Computed values

## cubic Li$_2$ZnGe in F$\bar{4}$3m, no. 216
PET-OMat-S (machine-learned potential) results
longitudinal wave velocity of the polycrystalline aggregate: 4.702 km s⁻¹
transverse wave speed c$_T$ in a polycrystalline solid: 2.802 km s⁻¹
Θ$_D$ (elastic): 377.8 K

## rock salt BaTe in Fm$\bar{3}$m, no. 225
PBEsol0 results
calculated E$_{gap}$: 2.87 eV

## SrGa2 in P6/mmm
DFT-PBE results
density of states within about 0.2 eV of the Fermi energy: 0.467 states/eV per atom
mean Fermi speed: 5.188 10⁵ m/s

## zinc blende CdTe in F$\bar{4}$3m, no. 216, +0.5% (001) biaxial strain
PW91 results
hole eff. mass (directional harmonic avg.): 0.144 m₀
measured: unstrained CdTe (zincblende, F-43m): hole mass 0.66 m_e (77 K)

## cubic NaI in Fm$\bar{3}$m, no. 225
DFT (LDA) results
calculated E$_{gap}$: 3.91 eV
measured: band gap 5.9 eV

## zinc-blende BeS in F-43m, +1.5% uniaxial strain along [111]
DFT-PBEsol results
calculated E$_{gap}$: 2.88 eV
measured: unstrained BeS (F-43m): band gap 5.5 eV

## fcc Pt, +2.4% (001) biaxial strain
DFT-PBEsol results
basal-plane ρλ: 3.596 10⁻¹⁶ Ω m²
ρ$_{0λ}$ along c: 3.453 10⁻¹⁶ Ω m²
strain energy E$_s$: 12.14 meV atom⁻¹
average of the two in-plane principal stresses (tension taken as positive): 4.821 GPa

## rock salt NaBr
DFT-PBEsol results
Hill-averaged Poisson ratio: 0.263
longitudinal wave velocity of the polycrystalline aggregate: 3.395 km s⁻¹
transverse wave speed c$_T$ in a polycrystalline solid: 1.927 km s⁻¹
Θ$_D$ (elastic): 215.1 K
measured: Poisson's ratio 0.26, longitudinal speed of sound 3.284 km/s (298 K), transverse speed of sound 1.885 km/s (298 K), Debye temperature 224 K (NaCl structure, from elastic constants, near 0 K)

## wurtzite BeO in P6$_3$mc, no. 186
DFT-PBEsol results
elastic stiffness constant C$_{13}$: 89.38 GPa
elastic stiffness constant C$_{33}$: 474.3 GPa
elastic stiffness constant C$_{44}$: 136.9 GPa
Hill-averaged Poisson ratio: 0.213
longitudinal wave velocity of the polycrystalline aggregate: 11.84 km s⁻¹
transverse wave speed c$_T$ in a polycrystalline solid: 7.150 km s⁻¹
measured: C13 88.4 GPa (bromellite, single crystal), C33 494 GPa (bromellite), C44 152 GPa (wurtzite (bromellite), measured values adjusted to 0 K), Poisson's ratio 0.26 (hexagonal, ceramic, 99.5% pure), longitudinal speed of sound 12.391 km/s (wurtzite, 298 K, Hill average from single-crystal constants, ultrasonic pulse), transverse speed of sound 7.411 km/s (wurtzite, 298 K, Hill average of single-crystal elastic constants, ultrasonic pulse)

## tetragonal MgHg$_2$S$_3$ in I$\bar{4}$m2, no. 119
PET-OMAD-S (machine-learned potential) results
remark: without LO-TO splitting
maximum zone-center phonon frequency (no LO-TO splitting): 344 1/cm

## 9R Li
DFT (LDA) results
density of states within about 0.4 eV of the Fermi energy: 0.478 states/eV per atom

## cubic NbW in Pm$\bar{3}$m, no. 221
DFT-PBEsol results
volume: 16.5 A^3/atom

## Cs2SiF6 in Fm-3m
DFT-PBEsol results
K$_0$: 19 GPa

## Lu in P63/mmc, at 2 GPa
DFT-PBE results
remark: without LO-TO splitting
maximum zone-center phonon frequency (no LO-TO splitting): 129 1/cm

## cristobalite-type BPO4 in I-4
DFT (LDA) results
remark: without LO-TO splitting
maximum zone-center phonon frequency (no LO-TO splitting): 1113 1/cm

## Al2PN in P-4m2
r²SCAN+rVV10 results
remark: doubtful
density of states within about 0.2 eV of the Fermi energy: 0.047 states/eV per atom

## tetragonal TaCuNiAl in P4mm, no. 99
DFT-r2SCAN results
K$_0$: 182 GPa

## fcc Ir in Fm-3m, at 12 GPa
GFN1-xTB (tight binding) results
volume: 14.5 A^3/atom
measured: Ir (Fm-3m) at ambient pressure: volume 14.15 Å³/atom (diffraction)

## C15 SrRh$_2$
DFT-PBE results
E$_{form}$: -0.24 eV/atom

## Zr2Ni in I4/mcm, -1.2% uniaxial strain along [100]
EAM (force field) results
strain energy E$_s$: 0.339 meV atom⁻¹
uniaxial stress σ (positive in tension): -0.526 GPa

## half-Heusler TiCoSb, +2.4% (001) biaxial strain
GLLB-SC results
remark: doubtful
electron effective mass m*: 1.42 m₀

## trigonal SrBi$_2$O$_6$ in P$\bar{3}$1m, no. 162
DFT-r2SCAN results
calculated smallest direct gap: 1.946 eV

## zinc blende GaAs, at a pressure of 0.5 GPa
bond-order (force field) results
volume: 22.6 A^3/atom
measured: GaAs (F-43m) at ambient pressure: volume 22.59 Å³/atom (diffraction)

## otavite (CdCO$_3$) in R$\bar{3}$c, no. 167
DFT-PBEsol results
hole eff. mass (directional harmonic avg.): 1.643 m₀